NbS9TeW4 (R3m, No. 160) was studied in rev-vdW-DF2, where its near-Fermi-level density of states (DOS, window half-width ≈ 0.4 eV) equals 0.191 states/eV per atom.

Au4Ba2CuGe3 (P-4m2, No. 115) was studied in PET-MAD-S 1.6 (machine-learned potential), where its GH equals 28.00 GPa, its VRH-averaged elastic modulus E equals 74.26 GPa, its stiffness matrix element C11 equals 115.8 GPa, its stiffness matrix element C12 equals 34.90 GPa, its stiffness matrix element C13 equals 59.44 GPa and its stiffness matrix element C33 equals 101.4 GPa.

Mn4W (I4/m, No. 87) was studied in MACE-MPA-0 (machine-learned potential) (remark: doubtful: it relaxed to a cell whose proportions differ from the given one's by over 8%), where its GH equals 59.82 GPa, its VRH-averaged elastic modulus E equals 156.7 GPa, its stiffness matrix element C11 equals 232.7 GPa, its stiffness matrix element C12 equals 82.25 GPa, its stiffness matrix element C13 equals 115.7 GPa and its stiffness matrix element C33 equals 153.7 GPa.

Within r2SCAN, Cd4HgS3Te2 (Cm) is found to have a calculated min. direct gap of 0.558 eV.

Within optPBE-vdW, AlIn5P4Sb2 (Cm, No. 8) (uniaxial strain ∥ [010]: +1%) is found to have a strain-induced change in total energy of 0.622 meV/atom and a uniaxial stress σ (positive in tension) of 0.694 GPa.

HgPb3SSe3 (Pm, No. 6) (constrained to the Cd3HgSSe3 lattice) was studied in r2SCAN, where its absorption edge at α = 10 μm⁻¹ equals 1.634 eV, its optical reflectivity at a wavelength of 589 nm equals 39.66 %, its optical constant n at 589 nm equals 4.050, its extinction coefficient k at 589 nm equals 1.159, its optical constant n at 193 nm equals 1.143 and its extinction coefficient k at 193 nm equals 2.046.

Within PBEsol, Cd2HgZnS4 (Pm) (-1.5% biaxial strain in the (001) plane) is found to have an orientationally averaged effective hole mass (harmonic average) of 0.264 m_e, a strain-induced change in total energy of 3.167 meV/atom and a mean in-plane normal stress in the tension-positive convention of -1.338 GPa.

CrBi4Te7 (C2/m) was studied in PBEsol, where its net magnetization equals 0.33 μB per atom.

Within PBEsol, Na5AgAs2S8 (Pm) (-1.5% uniaxial strain along [010]) is found to have a calculated band gap of 1.59 eV.

Within SevenNet-0 (machine-learned potential), Cs2PSbZn2 (P-6m2, No. 187) is found to have a volume per atom of 33.2 Å3/atom.

Ag5CuNi4 (P4/mmm, No. 123) was studied in EAM (force field) (remark: without LO-TO splitting), where its highest Γ-point phonon frequency equals 221 cm^-1.

In experiments on LaRhAl4Si2 (P4/mmm), the Debye temperature is 414 K (tetragonal, isostructural to EuRhAl4Si2, single crystal, calorimetric, heat capacity). Within HSE06, LaRhAl4Si2 (P4/mmm) is found to have a stiffness matrix element C33 of 185.0 GPa, a stiffness matrix element C44 of 69.36 GPa, a Hill-averaged Poisson ratio of 0.290, a longitudinal sound speed in the polycrystalline material of 6.176 km/s, a vt (polycrystal) of 3.359 km/s and a θD from elastic constants of 425.5 K.

Al2C2Cr3Mo (P3m1, No. 156) (under biaxial strain of -0.5% in the (10-10) plane) was studied in r2SCAN, where its volume per atom equals 11.4 Å3/atom.

Br4CsInK2 (I4/mmm, No. 139) was studied in r2SCAN-L, where its orientationally averaged effective hole mass (harmonic average) equals 0.535 m_e.

Al2Co8MoNb (P3m1, No. 156) was studied in SevenNet-l3i5 (machine-learned potential), where its GH equals 52.71 GPa, its VRH-averaged elastic modulus E equals 144.1 GPa, its stiffness matrix element C11 equals 286.1 GPa, its stiffness matrix element C12 equals 139.1 GPa, its stiffness matrix element C13 equals 127.2 GPa and its stiffness matrix element C33 equals 272.9 GPa.

Within PBEsol, NbSe (P63/mmc, No. 194) (constrained to the NbS lattice) is found to have a stiffness matrix element C13 of 261.6 GPa, a stiffness matrix element C33 of 513.2 GPa, a stiffness matrix element C44 of 263.5 GPa, a Hill-averaged Poisson ratio of 0.316, a longitudinal sound speed in the polycrystalline material of 6.959 km/s and a vt (polycrystal) of 3.607 km/s.